Experiment gives Mn3ZnN (Pm-3m) a = 3.902 Å (295 K).
Q: What does r2SCAN give for antiperovskite Mn3ZnN (Pm-3m) (remark: doubtful: two programs disagree under PBEsol)?
A: The unit-cell parameter a is 3.952 Å, the theoretical density is 6.567 g/cc and the average nearest-neighbor distance ⟨dNN⟩ is 2.140 Å.

When LaTaO4 (Cmc21) is measured, a = 3.935, b = 14.757, c = 5.633 Å (diffraction, on the paper's own axes).
Q: What does r2SCAN give for LaTaO4 (Cmc21)?
A: The unit-cell parameter a is 3.952 Å, the lattice constant b is 14.71 Å, the length of lattice vector c is 5.649 Å, the theoretical density is 7.762 g/cc and the average nearest-neighbor distance ⟨dNN⟩ is 2.021 Å.

Q: What does PBEsol give for DyIrSi3 (I4mm)?
A: The unit-cell parameter a is 4.137 Å, the length of lattice vector c is 9.798 Å, the theoretical density is 8.692 g/cc and the average nearest-neighbor distance ⟨dNN⟩ is 2.474 Å.

Q: What does r2SCAN give for KTe (Pbam) (-2.4% biaxial strain in the (001) plane)?
A: The unit-cell parameter a is 5.489 Å, the lattice constant b is 10.56 Å, the length of lattice vector c is 4.794 Å, the theoretical density is 3.984 g/cc, the average nearest-neighbor distance ⟨dNN⟩ is 3.131 Å and the minimum first-shell distance around Te is 2.856 Å.

Q: What does HSE06 give for Cd3SnSe4 (I-42m)?
A: The unit-cell parameter a is 6.309 Å, the length of lattice vector c is 12.55 Å, the theoretical density is 5.133 g/cc, the average nearest-neighbor distance ⟨dNN⟩ is 2.698 Å, the minimum first-shell distance around Sn is 2.893 Å and the first-shell Sn bond distance (max.) is 2.893 Å.

Q: What does r2SCAN give for CaTi2Ir3 (P4/mmm)?
A: The unit-cell parameter a is 3.057 Å, the length of lattice vector c is 10.62 Å, the theoretical density is 11.92 g/cc, the average nearest-neighbor distance ⟨dNN⟩ is 2.678 Å and the Ca–neighbour distance averaged over the 12 closest atoms is 3.097 Å.

Task: estimate the r2SCAN result for ordered In0.4Ga0.4Al0.2Sb (I-4m2).
Answer: unit-cell parameter a 4.460 Å, length of lattice vector c 31.58 Å, theoretical density 5.313 g/cc and average nearest-neighbor distance ⟨dNN⟩ 2.707 Å

Q: What does r2SCAN give for Ta4ZrNbW2Co4 (Amm2) (biaxially strained by -0.75% in the (001) plane)?
A: The unit-cell parameter a is 4.923 Å, the lattice constant b is 8.611 Å, the length of lattice vector c is 8.574 Å, the theoretical density is 13.81 g/cc, the average nearest-neighbor distance ⟨dNN⟩ is 2.540 Å and the minimum first-shell distance around Nb is 2.590 Å.

Task: estimate the PBEsol result for Si2GeSn (P3m1).
Answer: unit-cell parameter a 4.044 Å, length of lattice vector c 6.745 Å, theoretical density 4.302 g/cc, average nearest-neighbor distance ⟨dNN⟩ 2.450 Å, minimum first-shell distance around Ge 2.401 Å and first-shell Ge bond distance (max.) 2.561 Å

Task: estimate the r2SCAN result for InAl2PAs2 (I-4m2) (uniaxial [110] strain of -1%).
Answer: unit-cell parameter a 4.047 Å, length of lattice vector c 17.32 Å, theoretical density 4.095 g/cc, average nearest-neighbor distance ⟨dNN⟩ 2.456 Å, minimum first-shell distance around In 2.602 Å and first-shell In bond distance (max.) 2.602 Å

Task: estimate the r2SCAN result for BaWSe4 (I41/amd) (biaxially strained by +1% in the (001) plane).
Answer: unit-cell parameter a 10.43 Å, length of lattice vector c 8.204 Å, theoretical density 4.746 g/cc, average nearest-neighbor distance ⟨dNN⟩ 2.481 Å, minimum first-shell distance around Ba 3.318 Å and first-shell Ba bond distance (max.) 3.412 Å

As measured, GaSb (F-43m) has a = 6.09 Å (cubic, single crystal) and a density of 5.66 g/cm³ (sphalerite).
Task: estimate the r2SCAN result for GaSb.
Answer: unit-cell parameter a 6.132 Å, theoretical density 5.515 g/cc, average nearest-neighbor distance ⟨dNN⟩ 2.655 Å and Sb–neighbour distance averaged over the 4 closest atoms 2.655 Å

Q: What does r2SCAN give for AlB3As4 (R3m) (at p = 10 GPa)?
A: The unit-cell parameter a is 3.428 Å, the length of lattice vector c is 34.59 Å, the theoretical density is 5.082 g/cc and the average nearest-neighbor distance ⟨dNN⟩ is 2.066 Å.

In experiments on AuIn2 (Fm-3m), the density is 10.3 g/cm³.
Q: What does r2SCAN give for AuIn2 (P4/nmm)?
A: The unit-cell parameter a is 3.537 Å, the length of lattice vector c is 11.06 Å, the theoretical density is 10.24 g/cc and the average nearest-neighbor distance ⟨dNN⟩ is 3.039 Å.

Task: estimate the r2SCAN result for Fe5Ni (P4/mmm) (uniaxial [001] strain of -3%) (remark: not the ground state).
Answer: unit-cell parameter a 2.504 Å, length of lattice vector c 11.18 Å, theoretical density 8.007 g/cc, average nearest-neighbor distance ⟨dNN⟩ 2.493 Å, minimum first-shell distance around Ni 2.481 Å and first-shell Ni bond distance (max.) 2.504 Å

Measurements on unstrained MoC (γ, hexagonal, P-6m2) find a = 2.898, c = 2.809 Å (possibly oxygen-stabilised) and a density of 8.7 g/cm³.
Q: What does r2SCAN give for γ-MoC (P-6m2) (biaxially strained by +2% in the (0001) plane)?
A: The unit-cell parameter a is 2.969 Å, the length of lattice vector c is 2.797 Å, the theoretical density is 8.393 g/cc, the average nearest-neighbor distance ⟨dNN⟩ is 2.213 Å, the minimum first-shell distance around C is 2.213 Å and the first-shell C bond distance (max.) is 2.213 Å.

Experiment gives CdTe (F-43m) at ambient pressure a density of 5.86 g/cm³ (300 K). Experiment gives CdTe (zincblende, F-43m) at ambient pressure a = 6.481 Å (300 K).
Q: What does r2SCAN give for CdTe (at p = 1 GPa)?
A: The unit-cell parameter a is 6.508 Å, the theoretical density is 5.784 g/cc, the average nearest-neighbor distance ⟨dNN⟩ is 2.818 Å, the minimum first-shell distance around Te is 2.818 Å, the first-shell Te bond distance (max.) is 2.818 Å and the ΔV/V is -2.286 %.

Q: What does r2SCAN give for ScAgSSe (R3m)?
A: The unit-cell parameter a is 3.858 Å, the length of lattice vector c is 20.85 Å, the theoretical density is 4.892 g/cc and the average nearest-neighbor distance ⟨dNN⟩ is 2.543 Å.

Task: estimate the r2SCAN result for TlMgInCl6 (P312).
Answer: unit-cell parameter a 6.544 Å, length of lattice vector c 7.114 Å, theoretical density 3.501 g/cc and average nearest-neighbor distance ⟨dNN⟩ 2.594 Å

Q: What does r2SCAN give for BaSrPdAg (Amm2) (-1% biaxial strain in the (001) plane)?
A: The unit-cell parameter a is 4.725 Å, the lattice constant b is 4.395 Å, the length of lattice vector c is 11.94 Å, the theoretical density is 5.884 g/cc, the average nearest-neighbor distance ⟨dNN⟩ is 3.085 Å and the minimum first-shell distance around Sr is 3.244 Å.

In the lab, unstrained CaSiO3 (pseudowollastonite, C2/c) shows a density of 2.9 g/cm³.
Q: What does r2SCAN give for two-layer pseudowollastonite (CaSiO3) (C2/c) (uniaxial [001] strain of +2.4%)?
A: The unit-cell parameter a is 11.75 Å, the lattice constant b is 6.775 Å, the length of lattice vector c is 10.77 Å, the theoretical density is 2.904 g/cc, the average nearest-neighbor distance ⟨dNN⟩ is 1.746 Å and the minimum first-shell distance around Ca is 2.269 Å.

As measured, unstrained AgAlS2 (chalcopyrite, I-42d) has a = 5.707, c = 10.28 Å (298 K) and a density of 3.94 g/cm³.
Q: What does r2SCAN give for chalcopyrite AgAlS2 (uniaxial [001] strain of +2%)?
A: The unit-cell parameter a is 5.685 Å, the length of lattice vector c is 10.55 Å, the theoretical density is 3.876 g/cc, the average nearest-neighbor distance ⟨dNN⟩ is 2.337 Å, the minimum first-shell distance around S is 2.262 Å and the first-shell S bond distance (max.) is 2.564 Å.

Measurements on unstrained LuAuGe (P63mc) find a = 4.378, c = 7.114 Å (X-ray diffraction).
Task: estimate the PBEsol result for LuAuGe (P63mc) (uniaxial [1-100] strain of +2%).
Answer: unit-cell parameter a 4.435 Å, length of lattice vector c 7.000 Å, theoretical density 12.57 g/cc, average nearest-neighbor distance ⟨dNN⟩ 2.711 Å, minimum first-shell distance around Lu 2.901 Å and first-shell Lu bond distance (max.) 3.501 Å

Task: estimate the r2SCAN result for TiPtSi (F-43m) (at p = 3 GPa).
Answer: unit-cell parameter a 5.839 Å, theoretical density 9.043 g/cc, average nearest-neighbor distance ⟨dNN⟩ 2.528 Å, minimum first-shell distance around Si 2.528 Å, first-shell Si bond distance (max.) 2.528 Å and ΔV/V -1.591 %